First-principles data

GGA-PBEsol run on Sc2SbTe (space group R-3m), in the Sc2SbSe lattice finished: density of states within about 0.2 eV of the Fermi level = 0.444 states/eV per atom, mean Fermi velocity = 5.657 10⁵ m/s, Drude plasma energy (mean over directions) = 4.732 eV, Drude plasma energy (in the basal plane) = 4.789 eV, Drude plasma energy (along c) = 4.616 eV, resistivity times mean free path, ρλ (mean over directions) = 14.62 10⁻¹⁶ Ω m²
GGA-PBEsol run on TiGa (space group P4/mmm) (remark: doubtful) finished: density of states within about 0.2 eV of the Fermi level = 0.834 states/eV per atom
GGA-PBEsol run on LaMn2AlGaSi (space group P4mm) finished: density of states within about 0.2 eV of the Fermi level = 0.688 states/eV per atom, spin polarisation near the Fermi level = -58.62 %, shear modulus (Hill average) = 51.24 GPa, Young's modulus (Hill average) = 131.4 GPa, elastic constant C11 = 231.7 GPa, elastic constant C12 = 30.42 GPa
SCAN run on Ni3Al2Sn (space group P-3m1) finished: density of states within about 0.2 eV of the Fermi level = 0.306 states/eV per atom
optB88-vdW run on LaPdCu2 (space group R3m) finished: density of states within about 0.2 eV of the Fermi level = 0.503 states/eV per atom, mean Fermi velocity = 4.348 10⁵ m/s
r²SCAN run on GdSnN (space group P4/nmm), at p = 2 GPa finished: density of states within about 0.2 eV of the Fermi level = 0.456 states/eV per atom, spin polarisation near the Fermi level = 26.50 %, largest spin moment on one atom = 6.867 μB
r²SCAN run on Sr2Mn3As2O2 (space group I-4m2), on the lattice of Ba2Mn3As2O2 finished: density of states within about 0.2 eV of the Fermi level = 0.213 states/eV per atom, spin polarisation near the Fermi level = -18.06 %, largest spin moment on one atom = 4.167 μB [experiment: unstrained Sr2Mn3As2O2 (I4/mmm): ordered moment = 3.5 μB (for Mn, 4 K, neutron powder diffraction)]
r2SCAN+D3(BJ) run on TiMoReS6 (space group Cm), at p = 4.5 GPa finished: density of states within about 0.2 eV of the Fermi level = 0.175 states/eV per atom
SOGGA run on Ti4PAsBiSb (space group P2/m) finished: density of states within about 0.2 eV of the Fermi level = 0.641 states/eV per atom
AM05 run on SrMg4 (space group I4/m) finished: density of states within about 0.2 eV of the Fermi level = 0.494 states/eV per atom
GGA-PBEsol run on Mg3Sc2Os (space group P4/mmm) finished: density of states within about 0.2 eV of the Fermi level = 0.419 states/eV per atom
HSE12s run on TaTiSb (space group P4/nmm), in the HfTiSb lattice finished: density of states within about 0.2 eV of the Fermi level = 0.532 states/eV per atom